{"compound": "hexagonal TiAlB4 (titanium aluminum boride)", "space_group": "P6/mmm", "system": "m/n superlattice, m = 1, n = 1", "method": "r²SCAN", "formation energy [eV per atom]": -0.52}
{"compound": "cubic Nb3WO8 (niobium tungsten oxide)", "space_group": "Pm-3m", "system": "+1.6% uniaxial strain parallel to [111]", "method": "r2SCAN+SOC", "N(E) within ~0.4 eV of EF [states/eV per atom]": 1.079, "strain energy per atom [meV per atom]": 1.039, "uniaxial stress (tension positive) [GPa]": 2.412}
{"compound": "rhombohedral Ag2ZrCl6 (silver zirconium chloride)", "space_group": "R-3", "system": "(0001) in-plane biaxial strain of +1%", "method": "rVV10", "lowest zone-centre optic mode frequency (negative when imaginary) [cm⁻¹]": 24.96}
{"compound": "GaAl3As2PSb", "space_group": "Cm", "method": "HSE12s", "theoretical VBM–CBM gap [eV]": 1.19}
{"compound": "In2Si2O7", "space_group": "Fd-3m", "experimental value": "a = 9.413 Å (powder, X-ray diffraction); In2Si2O7 (C2/m): density 5112 kg/m³", "method": "r²SCAN", "unit-cell edge length a [Å]": 9.432, "mass density [g/cc]": 6.299, "mean NN distance [Å]": 1.864, "average nearest-neighbor distance around Si (CN = 6) [Å]": 1.797}
{"compound": "monoclinic ordered Ca2N2Se0.5S0.5", "space_group": "C2", "method": "r²SCAN", "average nearest-neighbor distance around S (CN = 6) [Å]": 2.823, "average nearest-neighbor distance around Se (CN = 6) [Å]": 2.883}
{"compound": "tetragonal NbMnPt2 intermetallic", "space_group": "I4/mmm", "method": "GGA-PBEsol", "remark": "not the ground state", "theoretical VBM–CBM gap [eV]": 0.00}
{"compound": "cubic ordered InAs0.25P0.75", "space_group": "Pm-3m", "method": "r²SCAN", "unit-cell edge length a [Å]": 5.545, "mass density [g/cc]": 6.107, "mean NN distance [Å]": 2.773, "minimum distance from In to its nearest neighbors [Å]": 2.773, "maximum first-shell bond length around indium [Å]": 2.773}
{"compound": "tetragonal MgPt2Al intermetallic", "space_group": "P4/mmm", "method": "GGA-PBEsol", "Debye temperature (elastic) [K]": 320.3}
{"compound": "orthorhombic CoAl3 intermetallic", "space_group": "Cmcm", "method": "PET-OMAD-S (machine-learned potential)", "average volume per atom [Å³ per atom]": 13.4}
{"compound": "Fe5Ni", "space_group": "P4/mmm", "method": "HSE", "remark": "not the ground state", "theoretical VBM–CBM gap [eV]": 0.00}
{"compound": "delafossite InAgO2", "space_group": "R-3m", "method": "r²SCAN", "bulk elastic modulus [GPa]": 127}
{"compound": "rhombohedral K2H6SiO6", "space_group": "R-3", "method": "GGA-PBEsol", "average electron effective mass [m₀]": 0.43}
{"compound": "rhombohedral Sc2O3 (scandium oxide)", "space_group": "R-3", "experimental value": "Sc2O3 (Ia-3): volume 11.89 Å³/atom (296 K, diffraction)", "method": "GGA-PBEsol", "average volume per atom [Å³ per atom]": 12.1}
{"compound": "tetragonal ordered Cs0.5K0.5GaS2", "space_group": "I422", "method": "GGA-PBEsol", "low-frequency dielectric constant": 10.1}
{"compound": "cubic ScAgCd2 intermetallic", "space_group": "Fm-3m", "system": "lattice fixed to that of ScAgZn2", "method": "rSCAN", "N(E) within ~0.2 eV of EF [states/eV per atom]": 0.340, "average Fermi velocity [10⁵ m/s]": 6.323}
{"compound": "W2Re", "space_group": "Cmmm", "method": "PET-OMat-S (machine-learned potential)", "remark": "without LO-TO splitting", "highest optical phonon frequency at Γ [cm⁻¹]": 193}
{"compound": "ScAl4Sb5", "space_group": "I-4", "method": "r²SCAN", "theoretical VBM–CBM gap [eV]": 1.47}
{"compound": "orthorhombic ordered CuGa0.5Al0.5O2", "space_group": "Pnnm", "method": "HSE", "theoretical minimum direct band gap [eV]": 3.107}
{"compound": "TaNi2Cu", "space_group": "P4/mmm", "method": "GGA-PBEsol", "basal-plane ρλ [10⁻¹⁶ Ω m²]": 8.031, "ρ0 × λ (∥ c) [10⁻¹⁶ Ω m²]": 10.50}
{"compound": "orthorhombic Zr4CN", "space_group": "Cmmm", "method": "GGA-PBEsol", "remark": "without LO-TO splitting", "highest optical phonon frequency at Γ [cm⁻¹]": 595}
{"compound": "tetragonal Y4In2O (yttrium indium oxide)", "space_group": "I4/mmm", "method": "r²SCAN", "remark": "doubtful: the average over energy may be far from the value at the Fermi level itself, and can even change the other way", "N(E) within ~0.2 eV of EF [states/eV per atom]": 0.301}
{"compound": "tetragonal Co4NiPtGa6 intermetallic", "space_group": "I4/mmm", "system": "P = 10 GPa", "method": "r²SCAN", "unit-cell edge length a [Å]": 3.831, "unit cell dimension c [Å]": 19.01, "mass density [g/cc]": 10.80, "mean NN distance [Å]": 2.455, "minimum distance from Ga to its nearest neighbors [Å]": 2.426, "maximum first-shell bond length around gallium [Å]": 2.999}
{"compound": "rhombohedral NaICl6", "space_group": "R-3", "method": "GGA-PBEsol", "average electron effective mass [m₀]": 2.86}